Simulation summary

crystal  symmetry  case  method  remark  average volume per atom [Å³/atom]  experiment
tetragonal GaSb2O4Br  P4/mmm, No. 123  -  vdW-DF  -  16.6  -
rhombohedral CGe2Si2  R3m, No. 160  -  GFN1-xTB (tight binding)  -  18.2  -
monoclinic V2Zr2CN  P2/m, No. 10  -  r²SCAN+D3(BJ)  -  13.4  -
triclinic ZnBeIBr3  P1, No. 1  -  r²SCAN+D3(BJ)  -  31.0  -
tetragonal PtYMgGe2  I-4m2, No. 119  -  r2SCAN  -  18.7  -
cristobalite-type boron arsenate  I-4, No. 82  -  PBEsol+D3(BJ)  -  11.3  volume 11.26 Å³/atom (diffraction)
InAl3As2Sb2  R3m  +3% biaxial strain in the (0001) plane  LDA  -  27.8  -
tetragonal PbGaHf4  I422, No. 97  -  HSE06  -  21.5  -
ottemannite (tin sesquisulfide)  -  uniaxial [010] strain of +0.5%  PET-MAD-S 1.6 (machine-learned potential)  -  24.7  unstrained Sn2S3 (Pnma): volume 23.34 Å³/atom (diffraction)
trigonal Sn3Cd3S4Se2  P3m1, No. 156  -  LDA  -  21.9  -
orthorhombic cobalt monogermanide (CoGe)  Pnma, No. 62  -  r2SCAN  -  12.8  -
cubic Al3W  Pm-3m, No. 221  -  PBEsol  -  15.0  -
Al5PAs3Sb  R3m  -  PET-OMat-S+D3(BJ) (machine-learned potential)  -  23.4  -
rhombohedral Ti3Si4C7  R3m, No. 160  under biaxial strain of -2% in the (10-10) plane  PBEsol  -  11.1  -
Cs2PbF6  P-3m1  at 1.5 GPa  r2SCAN  -  18.9  -
monoclinic scandium(III) sulfide (Sc2S3)  C2/c, No. 15  -  PBEsol  -  20.5  -
orthorhombic FeTi3  Immm, No. 71  -  vdW-DF2  -  15.6  -
tetragonal Al3Co2Ni  P4/mmm, No. 123  -  r2SCAN  -  11.4  -
orthorhombic TiZr3N4O2  Amm2, No. 38  -  r2SCAN  -  16.9  -
orthorhombic In5PAs2Sb2  Imm2, No. 44  -  PBEsol  -  30.0  -
BaCaTiSnO6  F-43m  -  r2SCAN  -  12.8  -
trigonal AlGa2NSb2  P3m1, No. 156  -  MS-PBEl  -  23.6  -
rhombohedral CaSrO2  R-3m, No. 166  -  r2SCAN  -  15.5  -
Be4SO3  Amm2  +2% biaxial strain in the (001) plane  SevenNet-0 (machine-learned potential)  -  9.1  -
orthorhombic Ta2Zr2SiGe  Imma, No. 74  -  r2SCAN  -  18.4  -
orthorhombic Zn3Sr2O5  Immm, No. 71  -  rigid-ion Morse (force field)  -  12.8  -
tetragonal Mo3Ta2Ti  P4/mmm, No. 123  -  optPBE-vdW  -  16.6  -
tetragonal TaTiC2  P4mm, No. 99  -  PBEsol  -  10.5  -
Hf2RuCu  Fm-3m  -1.6% uniaxial strain along [110]  PBEsol  -  16.5  -
rock-salt ScN  Fm-3m  -3% biaxial strain in the (110) plane  optB88-vdW  -  10.9  unstrained ScN (Fm-3m): volume 11.46 Å³/atom (diffraction)
monoclinic AuTa5  P2/m, No. 10  -  EAM (force field)  doubtful: it relaxed to a cell whose proportions differ from the given one's by over 8%  18.3  -
tetragonal RhMgN  P4/mmm, No. 123  -  r2SCAN  -  12.2  -